{"compound": "MgAgYTe₃", "space_group": "R3m", "method": "DFT-r2SCAN", "density [g cm⁻³]": 5.13, "energy above the convex hull of competing phases [meV/atom]": 21, "cohesive energy Ec [eV atom⁻¹]": 3.65}
{"compound": "orthorhombic lutetium manganite", "method": "r2SCAN+U with independent particles and r2SCAN+U's gap, where absorption reaches 1 per μm", "remark": "0.79 eV above the gap", "photon energy at which the absorption coefficient reaches 1 μm⁻¹ [eV]": 1.33}
{"compound": "scandium oxide", "space_group": "R3̄c", "method": "DD-r2SCANH", "theoretical band gap [eV]": 7.0, "lab value": "Sc2O3 (Ia-3): band gap 6.0 eV (approximate)"}
{"compound": "zinc-blende gallium arsenide", "space_group": "F4̄3m", "method": "DFT-r2SCAN", "ε(0)": 14, "lab value": "static permittivity 13 (at 3 GHz)"}
{"compound": "PbC₂NH₈I₂Br", "space_group": "P1", "method": "optB86b-vdW", "heat of formation [eV atom⁻¹]": -0.4}
{"compound": "MgGeF6", "space_group": "R-3", "method": "DFT-r2SCAN", "net spin moment [μB/atom]": 0.0}
{"compound": "α-Ga2O3", "space_group": "R-3c", "method": "DFT-r2SCAN", "B0 [GPa]": 235, "lab value": "bulk modulus 220 GPa (powder, synchrotron X-ray diffraction in a diamond-anvil cell)"}
{"compound": "ZnGa2SnN4", "space_group": "P-42m", "method": "r2SCAN, from the elastic constants", "polycrystalline longitudinal sound velocity [km/s]": 6.80, "polycrystalline transverse sound velocity [km/s]": 3.75, "θD from the elastic constants Cij [K]": 530}
{"compound": "Te₂Se", "space_group": "P2₁/c", "method": "DFT-HSE06", "theoretical band gap [eV]": 1.2}
{"compound": "HgDy", "space_group": "Pm3̄m", "method": "DFT-r2SCAN", "density [g cm⁻³]": 12.00, "energy above the convex hull of competing phases [meV/atom]": -47, "N(EF) [per eV per atom]": 0.69}
{"compound": "cubic aluminum phosphide", "system": "carriers: holes", "method": "a model fitted to full electron-phonon transport (PBEsol, on bands fitted to HSE06's, with spin-orbit coupling)", "p-type PF_max (averaged over directions, model fitted to full electron-phonon matrix elements) [μW/(cm K²)]": 27}
{"compound": "KNa₉C₄N₁₄", "space_group": "P4/mmm", "method": "DFT-r2SCAN", "V/N [A^3/atom]": 14}
{"compound": "In₂ZnGeN₄", "space_group": "Pc", "system": "(010) surface plane", "method": "r2SCAN+rVV10", "specific surface energy [J m⁻²]": 1.6}
{"compound": "Re₂TaTi", "space_group": "P4/mmm", "method": "DFT-r2SCAN", "theoretical band gap [eV]": 0.0}
{"compound": "Bi₃Sn₄", "space_group": "I4̄3d", "method": "r2SCAN, intrinsic part, bands filled at 300 K", "spin Hall conductivity (r2SCAN) [ħ/e S/cm]": 1292, "unconventional spin Hall conductivity (r²SCAN, spin polarisation along the spin flow) [ħ/e S/cm]": 0}
{"compound": "IrNb₆Si", "space_group": "F4₁32", "system": "(331) surface plane", "method": "DFT-r2SCAN", "specific surface energy [J m⁻²]": 2.6}
{"compound": "Ni₂Fe₂Ta₃Mg₂Sr₂Sb₃As₂S₂", "space_group": "I4̄m2", "method": "DFT-r2SCAN", "V/N [A^3/atom]": 20}
{"compound": "SnPbGeTe₃", "space_group": "Cm", "method": "r2SCAN+rVV10", "heat of formation [eV atom⁻¹]": -0.3}
{"compound": "AgNaSb₂", "space_group": "Pna2₁", "method": "DFT-HSE06", "heat of formation [eV atom⁻¹]": -0.2}
{"compound": "Bi₈SiF₆", "space_group": "C2/c", "system": "gap: HSE06, wavelength: 193, thickness: 500", "method": "r2SCAN with independent particles and HSE06's gap", "spread of the absorption onset energy E_onset between polarisations [eV]": 0.11, "abs. coeff. (193 nm) [per μm]": 110.74, "photovoltaic efficiency limit for an absorber thickness of 500 nm [%]": 13.5, "electronic contribution to the relative permittivity at the independent-particle level": 13.08}
{"compound": "Ti₂CrAl₂O₈", "space_group": "Pc", "method": "r2SCAN+U", "heat of formation [eV atom⁻¹]": -3.1}
{"compound": "Pt2Cu5Ge", "space_group": "Pbam", "method": "time-dependent r2SCAN", "main EELS peak energy (TDDFT) [eV]": 25.5}
{"compound": "ordered Sn₀.₅Ge₀.₅O₂", "space_group": "Cmmm", "system": "no spin", "method": "r2SCAN+U", "heat of formation [eV atom⁻¹]": -1.9}
{"compound": "Cu₄Mg₄LiGe₄", "space_group": "Pmm2", "method": "r2SCAN+rVV10", "heat of formation [eV atom⁻¹]": -0.2}
{"compound": "C₁₄H₃F₄", "space_group": "P6̄", "method": "DFT-r2SCAN", "density [g cm⁻³]": 1.96, "energy above the convex hull of competing phases [meV/atom]": 49, "cohesive energy Ec [eV atom⁻¹]": 6.12, "N(EF) [per eV per atom]": 0.07}
{"compound": "In₂ZnAs₂Br₂", "space_group": "Pmn2₁", "method": "DFT-r2SCAN", "net spin moment [μB/atom]": 0.0}
{"compound": "Se₃S", "space_group": "P3₁21", "system": "temperature: 600, bands: hse06, carriers: holes, doping: 19", "method": "perturbation theory (r2SCAN)", "optical dielectric constant (AMSET input)": 8.7}
{"compound": "Mn₂CoKO₆", "space_group": "C2/m", "method": "r2SCAN+U", "remark": "without scattering by spins", "κph,a (300 K, r2SCAN+U BTE) [W/(m·K)]": 33.11, "b-axis lattice thermal conductivity κl at room temperature from Boltzmann transport theory at the r²SCAN+U level [W/(m·K)]": 31.09, "r²SCAN+U Boltzmann transport lattice thermal conductivity κ_lat along [001] at room temperature [W/(m·K)]": 4.03, "maximum directional κL at room temperature from the r2SCAN+U phonon Boltzmann transport equation [W/(m·K)]": 33.11, "r2SCAN+U BTE mean phonon thermal conductivity at room temperature neglecting phonon-isotope scattering [W/(m·K)]": 22.03}
{"compound": "La₃Ge₆N₁₁", "space_group": "P4bm", "method": "HSE06, on the structure from r2SCAN, of the electrons alone, at long wavelengths", "Δn (HSE06)": 0.045, "HSE06 refractive index": 2.285}
{"compound": "lithium metasilicate", "space_group": "Cmc2₁", "method": "GW (G0W0@r2SCAN)", "theoretical band gap [eV]": 9.0}
{"compound": "CaGeO3", "space_group": "I41/a", "method": "DFT-r2SCAN", "heat of formation [eV atom⁻¹]": -2.5, "lab value": "CaGeO3 (triclinic, P-1): formation enthalpy -1285.3 kJ/mol (298 K)"}
{"compound": "In₂SrP₂", "space_group": "P6₃/mmc", "method": "r2SCAN+rVV10", "density [g cm⁻³]": 4.83, "energy above the convex hull of competing phases [meV/atom]": -72, "cohesive energy Ec [eV atom⁻¹]": 3.65}